Computed values

## HfZrS4 (#12)
rev-vdW-DF2 results
mean atomic volume: 22.9 Å3/atom

## Cs2ZnSnTe4 (I-42m)
HSE06 results
mean atomic volume: 39.6 Å3/atom

## γ-GaSe, uniaxial strain ∥ [1-100]: +2%
r2SCAN+D3(BJ) results
mean atomic volume: 24.8 Å3/atom
expt.: unstrained GaSe (P63/mmc): volume = 24.24 Å³/atom (diffraction)

## HgCd3S3Se (R3m)
LDA results
mean atomic volume: 25.1 Å3/atom

## MgZn2WAs4 (I-42m)
PBEsol results
mean atomic volume: 23.4 Å3/atom

## In2B2P3Sb (#160)
PET-MAD-S 1.6 (machine-learned potential) results
mean atomic volume: 20.1 Å3/atom

## CsNaIn2Si2 (#99)
optB86b-vdW results
mean atomic volume: 30.2 Å3/atom

## BaSn2N2 (R-3m)
SevenNet-l3i5+D3(BJ) (machine-learned potential) results
mean atomic volume: 18.9 Å3/atom